Q: What does SevenNet-0 (machine-learned potential) give for Ruddlesden–Popper Sr4V3O10 (remark: not the ground state)?
A: The atomic volume is 12.8 Å³/atom.

Q: What does r²SCAN50 give for indium monosulfide (Pnnm, no. 58) (+0.5% strain applied along the [001] axis)?
A: The calculated band-gap energy is 4.79 eV.
Experimentally, unstrained InS (Pnnm) has a band gap of 1.9 eV (single crystal, 300 K, optical measurements).

Task: estimate the DFT-r2SCAN result for Sc8AsPBi6 (Immm) (+1% biaxial strain in the (100) plane, other dimensions held).
Answer: D(E) averaged from about 0.4 eV below to about 0.4 eV above EF 0.218 states/eV per atom, energy relative to the unstrained structure 2.359 meV atom⁻¹ and average in-plane normal stress (+ tensile, − compressive) 1.580 GPa

Q: What does DFT-r2SCAN give for KLiZnTe2 (I-4m2)?
A: The enthalpy of formation is -1.00 eV/atom.